[MACE-MPA-0 (machine-learned potential)] double perovskite LiBa2ReO6 (Fm-3m): formation energy per atom = -2.5 eV per atom
[PBEsol] cubic Pr3InO (Pm-3m): formation energy per atom = -1.4 eV per atom
[optB88-vdW] gamma′-NiFe3N (remark: doubtful: it includes the strain energy of another functional's geometry): formation energy per atom = -0.2 eV per atom
[mBJ] tetragonal FeTa2O6 (P42/mnm), FM state: largest atomic spin magnetic moment = 3.710 μB [measured: FeTa2O6 (P42/mnm): ordered moment = 4.08 μB (for Fe)]
[revPBE+D3(BJ)] rhombohedral ordered AlAs0.5Sb0.5 (R3m), ε_biax = +0.8% in the (10-10) plane (remark: without LO-TO splitting): highest Γ-point phonon frequency = 370 cm-1
[HSE06] orthorhombic PbBi2TiO6 (Pmm2): theoretical Eg (direct) = 2.815 eV
[PBEsol] Zr2VN3 (C2/m), +2% biaxial strain in the (001) plane: density of states within about 0.4 eV of the Fermi energy = 0.452 states/eV per atom, largest atomic spin magnetic moment = 1.526 μB, elastic strain energy = 14.64 meV atom⁻¹, avg. in-plane stress (+ = tension) = 10.58 GPa
[r2SCAN] rhombohedral Hf4CN3 (R-3m): density = 13.59 g cm⁻³, mean NN distance = 2.259 Å, unit cell dimension a = 3.213 Å, unit-cell parameter c = 31.48 Å, shortest distance between hafnium and a neighbouring atom = 2.257 Å
[LDA] hexagonal Na3Bi (P63/mmc) (remark: without LO-TO splitting): highest Γ-point phonon frequency = 196 cm-1
[PBEsol] Ca2NF (P-3m1) (remark: doubtful): harmonic mean of the directional hole effective masses = 5.359 mₑ
[PBE+D3(BJ)] tetragonal CdF2 (P42/mnm): formation energy per atom = -2.2 eV per atom [measured: CdF2 (Fm-3m): formation enthalpy = -700 kJ/mol (298 K, thermochemical tables)]
[rigid-ion Morse (force field)] tetragonal BaCaTi2O6 (P4mm) (remark: doubtful): lowest q = 0 optical phonon frequency ν_opt (minus sign if imaginary) = 101.5 cm-1
[PET-OMAD-S (machine-learned potential)] monoclinic SnSi3C2Ge2 (Pm): atomic volume = 16 Å³ per atom
[MACE-MPA-0 (machine-learned potential)] L12 Pt3Ga (Pm-3m), +3% uniaxial strain along [001]: elastic strain energy = 5.037 meV atom⁻¹, uniaxial tensile stress (negative in compression) = 3.601 GPa
[PET-OMat-S (machine-learned potential)] trigonal CaGe2 (P-3m1): Hill shear modulus = 31.80 GPa, VRH-averaged elastic modulus E = 78.88 GPa, energy difference ΔE with respect to the R-3m phase = 12.37 meV atom⁻¹, Hill-averaged Poisson ratio = 0.240, polycrystalline longitudinal sound velocity = 4.631 km/s, transverse sound velocity vt of the polycrystalline aggregate = 2.708 km/s
[LAK] orthorhombic Sc2AlN3 (Imm2): theoretical Eg (direct) = 3.099 eV